* YGaN₂ (yttrium gallium nitride) in P3m1: HSE06@PBE calculated electronic band gap 1.99 eV
* zinc-blende ZnSe, +1% uniaxial strain along [111]: LDA+SOC calculated electronic band gap 0.94 eV [experimental value: unstrained ZnSe (F-43m): band gap 2.7 eV (bulk)]
* delta-AuSn in P6₃/mmc, -1.6% biaxial strain in the (11-20) plane: PW91 calculated electronic band gap 0.00 eV [experimental value: unstrained AuSn (B8_1, P63/mmc): band gap 0 eV (a metal, no gap)]
* ordered AlP₀.₅As₀.₅ in P3m1, +3.6% biaxial strain in the (0001) plane, other dimensions held: hybrid DFT (HSE06) calculated electronic band gap 2.20 eV
* wurtzite AlP in P6₃mc: DFT-LDA calculated electronic band gap 1.81 eV [experimental value: AlP (F-43m): band gap 2.43 eV]
* CaCN₂ in R3̄m, +0.75% biaxial strain in the (0001) plane: DFT (PBEsol) calculated electronic band gap 3.48 eV
* PbTiO3 in P4mm, +0.75% biaxial strain in the (001) plane: r2SCAN0 calculated electronic band gap 3.90 eV
* chalcopyrite CdSiAs2 in I-42d: DFT (PBEsol) calculated electronic band gap 0.58 eV [experimental value: band gap 1.55 eV (chalcopyrite)]
* beta-cristobalite SiO2 in I-42d: DFT (PBE) calculated electronic band gap 5.94 eV [experimental value: SiO2 (amorphous, fused silica): band gap 9.0 eV (298 K)]
* InGaO₃ II, +1.6% uniaxial strain along [0001]: HSE06@PBE calculated electronic band gap 3.09 eV [experimental value: unstrained InGaO3 (β-Ga2O3 type, C2/m): band gap 3.3 eV (approximate)]
* B20 RuSi: hybrid DFT (HSE06) calculated electronic band gap 0.75 eV [experimental value: band gap 0.31 eV (activated resistivity)]
* MgO (magnesium oxide) in Fm3̄m, -1% biaxial strain in the (001) plane: hybrid DFT (HSE06) calculated electronic band gap 6.54 eV [experimental value: unstrained MgO (rock-salt, Fm-3m): band gap 7.8 eV (approximate)]